According to DFT (PBE), Pt3Co2Ni (Cmmm) has a magnetic moment of 0.9 μ_B/atom. At the PET-OMAD-S (machine-learned potential) level, TaCo3 (R-3m) (+2.4% biaxial strain in the (0001) plane) shows a strain energy per atom of 17.99 meV/atom and a mean in-plane stress (negative in compression) of 9.968 GPa. According to r²SCAN+D3(BJ), K2NaCl3 (P-3m1) (+1.2% biaxial strain in the (0001) plane) has a strain energy per atom of 0.510 meV/atom and a mean in-plane stress (negative in compression) of 0.379 GPa. According to DFT (PBE), CuSi4 (Ccce) has an electronic DOS in a window of about ±0.4 eV centered on the Fermi energy of 0.320 states/eV per atom. At the WC level, LiLaVAs2 (Pmmm) (spins alternating (001) planes) shows a magnetic moment of 0.0 μ_B/atom. At the DFT-LDA level, rhombohedral antimony (R-3m) (+1% biaxial strain in the (0001) plane) shows a calculated electronic band gap of 0.0 eV. Measurements on unstrained Sb (amorphous) find a band gap of 0.1 eV. According to DFT (PBE), hexagonal potassium carbonate (+3% uniaxial strain along [0001]) has a strain energy per atom of 0.619 meV/atom and a uniaxial stress (tension positive) of 0.555 GPa. According to PBE+D3(BJ), WReS3Se (P3m1) has an electronic DOS in a window of about ±0.2 eV centered on the Fermi energy of 0.407 states/eV per atom. According to PBE0, SiGe (Imm2) has a calculated electronic band gap of 1.8 eV. As measured, Si0.5Ge0.5 (alloy, amorphous) has an optical gap of 1.45 eV (film, hydrogenated a-Si,Ge:H, about 50 at.% Ge, glow discharge, Tauc plot). According to DFT (PBEsol), NaCl-type strontium selenide has a calculated direct band gap of 2.621 eV. As measured, SrSe (Fm-3m) has a smallest direct gap of 4.47 eV (NaCl structure, 2 K, at X). At the PBE+U level, CaMn6O8 (Fm-3m) shows a formation enthalpy of -2.0 eV atom⁻¹. According to DFT-LDA, wurtzite MgTe (P63mc) (-3.6% biaxial strain in the (0001) plane) has an average volume per atom of 32 Å^3/atom. When unstrained MgTe (P63mc) is measured, the volume is 33.00 Å³/atom (diffraction). According to DFT (PBE), BaSc2TiO6 (R32) has a formation enthalpy of -3.0 eV atom⁻¹. According to r2SCAN meta-GGA, SrPbTi2O6 (P4/mmm) (+2.4% biaxial strain in the (001) plane, other dimensions held) (remark: doubtful) has a reciprocal of the direction-averaged inverse hole effective mass of 1.662 m₀. At the MS2 level, AgCuAl (P3m1) (+6.75% shear strain between [1-100] and [11-20]) shows a Fermi velocity averaged over the Fermi surface of 9.197 10⁵ m/s. According to GFN1-xTB (tight binding), Ga7AlAs8 (Cm) has an average volume per atom of 24 Å^3/atom.